{"compound": "PdIn2", "space_group": "I4/mcm", "method": "MACE-MPA-0 (machine-learned potential)", "atomic volume [Å3/atom]": 21.1}
{"compound": "ordered Hf0.5Ti0.5O2", "space_group": "P2/c", "method": "DFT (r2SCAN)", "atomic volume [Å3/atom]": 12.6}
{"compound": "Na3TeO4Cl", "space_group": "P-43m", "method": "DFT (PBEsol)", "atomic volume [Å3/atom]": 17.7}
{"compound": "ZrNbAl", "space_group": "I4/mmm", "method": "hybrid DFT (HSE06)", "atomic volume [Å3/atom]": 19.3}
{"compound": "ruthenium monoboride", "space_group": "P-6m2", "method": "SG4", "atomic volume [Å3/atom]": 9.9}
{"compound": "BaSrAlTaO6", "space_group": "F-43m", "method": "vdW-DF-C09", "atomic volume [Å3/atom]": 12.3}
{"compound": "Lu2Sn", "space_group": "P6_3/mmc", "method": "DFT (PBEsol)", "atomic volume [Å3/atom]": 24.6}
{"compound": "PdCu4As", "space_group": "F-43m", "method": "SCAN", "atomic volume [Å3/atom]": 12.9}
{"compound": "MgIr2", "space_group": "Fd-3m", "method": "DFT (r2SCAN)", "atomic volume [Å3/atom]": 16.3, "lab value": "MgIr2 (P63/mmc): volume 16.17 Å³/atom (diffraction)"}
{"compound": "Sc2InAl3N6", "space_group": "P-3m1", "system": "+0.8% biaxial strain in the (0001) plane", "method": "DFT (r2SCAN)", "atomic volume [Å3/atom]": 10.2}
{"compound": "CsSnGaF6", "space_group": "P1", "system": "-3.6% [001] uniaxial strain", "method": "PET-MAD-S 1.6+D3(BJ) (machine-learned potential)", "atomic volume [Å3/atom]": 17.3}
{"compound": "PtAu2", "space_group": "P-3m1", "method": "EAM (force field)", "atomic volume [Å3/atom]": 16.4}
{"compound": "RhSb", "space_group": "P6_3/mmc", "method": "BEEF-vdW", "atomic volume [Å3/atom]": 19.8, "lab value": "RhSb (Pnma): volume 18.23 Å³/atom (diffraction)"}
{"compound": "ordered Cd0.4Zn0.6O", "space_group": "Cm", "system": "+2.4% [100] uniaxial strain", "method": "PET-MAD-S 1.6 (machine-learned potential)", "atomic volume [Å3/atom]": 13.4}
{"compound": "CaCu4In", "space_group": "F-43m", "system": "+1.5% [001] uniaxial strain", "method": "HSE03", "atomic volume [Å3/atom]": 16.2}
{"compound": "Al2Ge", "space_group": "P-3m1", "method": "r2SCAN+rVV10", "atomic volume [Å3/atom]": 19.1}